Simulation summary

AlB4N5 [R3m, no. 160], -2% biaxial strain in the (10-10) plane by DFT-PBE -> calculated minimum direct energy gap 3.854 eV
HfZr3O8 [Pmm2, no. 25] by PET-OMAD-S+D3(BJ) (machine-learned potential) -> average volume per atom 10.8 A^3/atom
TaNb3Si3Ge [Pm, no. 6], +1.2% uniaxial strain along [001] by DFT (r2SCAN) -> average volume per atom 16.3 A^3/atom
Ca3PSb [Pmm2] by DFT-PBE (remark: without LO-TO splitting) -> ω_max(Γ) 264 1/cm
Ti2W2IrCu3 [I4mm] by DFT (r2SCAN) (remark: doubtful: it includes the strain energy of another functional's geometry) -> formation energy from the elements -0.03 eV/atom
Ge3Si7 [R3m, no. 160], +1.6% biaxial strain in the (010) plane by GFN1-xTB (tight binding) -> calculated minimum direct energy gap 0.548 eV
Cd3RhCrO6 [R-3c, no. 167] by PBE+U -> formation energy from the elements -1.44 eV/atom
manganese monotelluride [P63/mmc, no. 194], +2.4% biaxial strain in the (0001) plane, other dimensions held by DFT-PBE -> mean density of states in a window of roughly ±0.2 eV centred on EF 1.228 states/eV per atom, average vF 2.246 10⁵ m/s, spin polarization around the Fermi energy -40.13 %, maximum site-projected spin moment 2.576 Bohr magnetons; vs measured: unstrained MnTe (NiAs type, P63/mmc): ordered moment 5 μB (for Mn)
α-Si3N4 [P31c] by GLLB-SC -> calculated minimum direct energy gap 7.357 eV; vs measured: optical gap 5.6 eV (powder, diffuse reflectance edge)
HfVC [Pnma, no. 62] by DFT-PBEsol -> formation energy from the elements -0.48 eV/atom
alpha-quartz silicon(IV) oxide, +2% biaxial strain in the (0001) plane by BKS (force field) -> strain energy Es 2.890 meV atom⁻¹, half-trace of the in-plane stress tensor (compression negative) 1.766 GPa
lead zirconate titanate 50/50 [Pmm2, no. 25], +0.75% biaxial strain in the (010) plane by PBE0 -> calculated minimum direct energy gap 4.348 eV
InGaO3 [R32], -1.5% biaxial strain in the (11-20) plane by PET-OMAD-S (machine-learned potential) -> average volume per atom 11.0 A^3/atom; vs measured: unstrained InGaO3 (P63/mmc): volume 11.42 Å³/atom (diffraction)
Ga2BAs3 [P3m1] by CHGNet 0.3.0 (machine-learned potential) -> bulk elastic modulus 79 GPa
InGaNAs [P3m1, no. 156] by SCAN -> mean density of states in a window of roughly ±0.2 eV centred on EF 0.095 states/eV per atom
Li8Cu3Co2O10 [Cm, no. 8] by PBE+U -> lattice parameter a 6.758 Å, b 13.79 Å, c-axis lattice parameter 5.308 Å, lattice angle β of the conventional cell 108.9 °
hexagonal close-packed lanthanum metal, -1.2% uniaxial strain along [11-20] by DFT (LDA) -> average volume per atom 35.1 A^3/atom; vs measured: unstrained La (Fm-3m): volume 37.13 Å³/atom (diffraction)
Hf3Ru3As2P [P-6, no. 174], -3% biaxial strain in the (11-20) plane by DFT-PBEsol -> average volume per atom 15.0 A^3/atom
GaSc3O6 [R3, no. 146], +1% biaxial strain in the (0001) plane by r²SCAN+rVV10 -> directional harmonic mean hole mass ⟨1/mh*⟩⁻¹ 1.266 mₑ
HfCoSi2 [Pmma, no. 51] by DFT-PBE -> volumetric mass density 8.141 g/cc, mean NN distance 2.439 Å, lattice parameter a 7.231 Å, b 3.477 Å, c-axis lattice parameter 4.764 Å, average Co-site bond length (6 nearest neighbors) 2.454 Å
MgGeO2 [Cmc21, no. 36] by DFT-PBE -> me* 0.41 mₑ
SnSiO4 [P63, no. 173] by HSE06@PBE -> calculated electronic band gap 4.91 eV
NbW2MoS8 [Imm2, no. 44] by PBE+D3(BJ) -> formation energy from the elements -1.01 eV/atom
Ti2Pt2SiGe [P-4m2, no. 115] by DFT-PBEsol (remark: without LO-TO splitting) -> ω_max(Γ) 339 1/cm
Si3C2Ge [P3m1, no. 156], at 8 GPa by DFT-PBEsol -> mean density of states in a window of roughly ±0.2 eV centred on EF 0.230 states/eV per atom
ZrSi2O6 [C222], +1% uniaxial strain along [100] by optB88-vdW (remark: doubtful) -> directional harmonic mean hole mass ⟨1/mh*⟩⁻¹ 2.401 mₑ
VSnS4 [P3m1] by PET-OMat-S+D3(BJ) (machine-learned potential) -> lowest Γ-point phonon frequency excluding acoustic modes (imaginary reported as negative) 29.16 1/cm
MgZnSiO4 [C2/m, no. 12], -3% uniaxial strain along [010] by GLLB-SC (remark: doubtful) -> directional harmonic mean hole mass ⟨1/mh*⟩⁻¹ 1.697 mₑ
NbW3S4Se4 [P3m1, no. 156] by PBE+D3(BJ) -> formation energy from the elements -0.80 eV/atom
Fe3CoNi8 [Pmmm, no. 47] by PET-OMat-S (machine-learned potential) -> lowest Γ-point phonon frequency excluding acoustic modes (imaginary reported as negative) 113.6 1/cm
CuNbO3 [R-3c, no. 167], -1% biaxial strain in the (0001) plane by SevenNet-l3i5+D3(BJ) (machine-learned potential) -> average volume per atom 11.2 A^3/atom; vs measured: unstrained CuNbO3 (C2/m): volume 13.54 Å³/atom (diffraction)
barium metatitanate [Amm2, no. 38] by RPBE -> energy per atom referenced to the Pm-3m structure -24.04 meV atom⁻¹